DFT (PBE) run on CuPt-ordered In2PAs (R3m), -0.5% uniaxial strain along [0001] (remark: without LO-TO splitting) finished: top optical phonon = 293 cm-1
WC run on Ti4NbN5 (#12), +2.25% biaxial strain in the (100) plane finished: density of states within about 0.2 eV of the Fermi level = 0.453 states/eV per atom
DFT (PBE) run on defect chalcopyrite CdGa2Te4 finished: calculated band gap = 1.15 eV
DFT (PBE) run on ordered Hf0.8Ti0.2N (#12) finished: volume = 11.4 Å³/atom
DFT-LDA run on ordered Ge0.25Si0.75O2 (#143) finished: mean electron mass = 1.34 m_e
PBE+rVV10L run on MnP-type NiGe, -1.5% uniaxial strain along [001] finished: density of states within about 0.2 eV of the Fermi level = 0.276 states/eV per atom
PET-OMat-S (machine-learned potential) run on Co2NiIn (#139) finished: shear modulus (Hill average) = 45.76 GPa, Young's modulus (Hill average) = 124.6 GPa, elastic constant C11 = 195.8 GPa, elastic constant C12 = 153.6 GPa, elastic constant C13 = 124.7 GPa, elastic constant C33 = 168.1 GPa
DFT (PBE) run on ordered Sc0.5Ga0.5N (#166), on the lattice of ScInN2 finished: calculated band gap = 1.41 eV
PW91 run on NaCl-type BAs finished: volume = 12.6 Å³/atom; vs experimental value: BAs (F-43m): volume 13.63 Å³/atom (diffraction)
DFT (PBE) run on VWCO (#156) finished: density = 9.308 g/cm³, mean distance to the nearest neighbour = 1.947 Å, lattice constant a = 2.975 Å, lattice constant c = 6.116 Å, mean distance from the V site to its 4 nearest neighbours = 1.979 Å
DFT (PBE) run on Sr2TiIrO6 (#87) finished: volume = 12.3 Å³/atom
rSCAN run on rock-salt LaSb (Fm-3m), +1% biaxial strain in the (001) plane (remark: doubtful) finished: density of states within about 0.2 eV of the Fermi level = 0.076 states/eV per atom
DFT-LDA run on MoReS4, nanosheet, +1.6% biaxial strain in its plane finished: density of states within about 0.2 eV of the Fermi level = 0.529 states/eV per atom, energy relative to the unstrained cell = 5.057 meV/atom, mean in-plane stress, positive in tension = 1.750 N/m
WC run on TiSi2 (#225) finished: density of states at the Fermi level = 1.266 states/eV per atom, mean Fermi velocity = 3.139 10⁵ m/s
DFT-LDA run on HgTe (#181) (remark: doubtful) finished: density of states within about 0.2 eV of the Fermi level = 0.034 states/eV per atom
DFT-LDA run on ordered Hf0.75Ti0.25O2 (#115) finished: volume = 10.2 Å³/atom
PET-MAD-S 1.6 (machine-learned potential) run on ZrS2 (Pca21) finished: volume = 20.2 Å³/atom
DFT (r2SCAN) run on Pb3Hg2Te5 (#12) finished: energy of formation = -0.29 eV/atom
RPBE run on rock-salt TiN (#225) finished: elastic constant C44 = 159.0 GPa; vs experimental value: C44 163 GPa (cubic)
DFT (PBE) run on YBi2O4Cl (#123), +1.5% uniaxial strain along [001] finished: mean electron mass = 0.28 m_e
DFT (PBEsol) run on GdRu2 (#227) (remark: not the ground state) finished: density = 11.46 g/cm³, mean distance to the nearest neighbour = 2.793 Å, lattice constant a = 7.469 Å, mean distance from the Ru site to its 6 nearest neighbours = 2.641 Å
DFT (PBEsol) run on ordered Mg0.25Cd0.5Zn0.25O (#156), -4.5% biaxial strain in the (0001) plane finished: volume = 13.3 Å³/atom
DFT-LDA run on ordered Si0.5Ge0.5 (#44) finished: calculated smallest direct gap = 0.317 eV
RPBE run on Zn5Se2Te3 (I-4m2) finished: lowest optical phonon at the zone centre (negative if imaginary) = 39.44 cm⁻¹
DFT-LDA run on ordered Hf0.5Ti0.5N (#123) finished: bulk modulus = 308 GPa
DFT (PBE) run on ordered InGa0.5Al1.5PN2 (#1) finished: mean electron mass = 0.16 m_e
MACE-MPA-0+D3(BJ) (machine-learned potential) run on ZnSnO3 (C2/m) (remark: without LO-TO splitting) finished: top optical phonon = 646 cm-1
r2SCAN+D4 run on alpha-LiH2N finished: volume = 7.7 Å³/atom; vs experimental value: volume 8.15 Å³/atom (diffraction)
MS2 run on ordered In1.5Ga0.5S3 (#146) finished: mean electron mass = 0.08 m_e
PET-OMAD-S (machine-learned potential) run on YGa2AlN4 (#119) finished: energy of formation = -0.72 eV/atom
LDA (VWN) run on TiNbGe2Si2 (C2), +1% uniaxial strain along [100] finished: density of states within about 0.2 eV of the Fermi level = 0.283 states/eV per atom
DFT (PBEsol) run on CaAu5 (#216) finished: volume = 19.2 Å³/atom